[AM05] MgPdO3 (#194): energy of formation = -0.97 eV/atom
[r2SCAN] TlVF6 (R-3): energy of formation = -2.77 eV/atom
[HSE06] Ru3Pt2Ni (#12): energy of formation = 0.11 eV/atom
[PBEsol] TlAgMnSnI6 (#146): energy of formation = -0.53 eV/atom
[r2SCAN+rVV10] C6HBr2N3O6 (#5): energy of formation = -0.07 eV/atom
[LDA] Ca2NbO4 (#139): energy of formation = -3.33 eV/atom
[PBEsol] copper thiogallate (#46): energy of formation = -0.57 eV/atom
[PBEsol+D3(BJ)] Cs2CdPbO4 (#1) (remark: doubtful: it includes the strain energy of another functional's geometry): energy of formation = -1.32 eV/atom
[r2SCAN] Sc3Au2Zn4 (#12): energy of formation = -0.59 eV/atom
[r2SCAN] γ′-trinickel aluminide (remark: doubtful: it includes the strain energy of another functional's geometry): energy of formation = -0.43 eV/atom; vs measured: formation enthalpy = -36.6 kcal/mol (L1_2)
[WC] Pb2CdSnTe4 (#166) (remark: doubtful: it includes the strain energy of another functional's geometry): energy of formation = -0.31 eV/atom
[r2SCAN+rVV10] Ge2TiCl7F (Cm): energy of formation = -1.51 eV/atom
[HSE06] Rb6OSe2 (#164): energy of formation = -1.05 eV/atom
[r2SCAN+D3(BJ)] C2H6O2S (Cmcm): energy of formation = -0.52 eV/atom; vs measured: formation enthalpy = -449.8 kJ/mol (quoted from NIST WebBook)
[HSE06] HfTaSi2C4 (#156) (remark: doubtful: it includes the strain energy of another functional's geometry): energy of formation = -0.07 eV/atom
[OFR2] Pd3InSnBi (#146) (remark: doubtful: it includes the strain energy of another functional's geometry): energy of formation = -0.30 eV/atom
[MACE-MPA-0 (machine-learned potential)] Hf2NbSe6 (C2/m) (remark: doubtful: it includes the strain energy of another functional's geometry): energy of formation = -1.14 eV/atom
[PBEsol] Sc6CoZn5 (#71): energy of formation = -0.38 eV/atom
[BEEF-vdW] Pb3ZnS3Se (#160) (remark: doubtful: it includes the strain energy of another functional's geometry): energy of formation = -0.51 eV/atom
[PBEsol] Rb2SCl4 (#139): energy of formation = -1.25 eV/atom
[LDA+SOC] Li2ThBi2 (#164): energy of formation = -0.55 eV/atom
[r2SCAN] CrRu2ZnGa (Pmmn) (remark: doubtful: it includes the strain energy of another functional's geometry): energy of formation = -0.09 eV/atom
[SevenNet-0 (machine-learned potential)] Ti6AlGaN2 (#38): energy of formation = -1.06 eV/atom
[PET-OMat-S (machine-learned potential)] Co7Si (#225): energy of formation = -0.11 eV/atom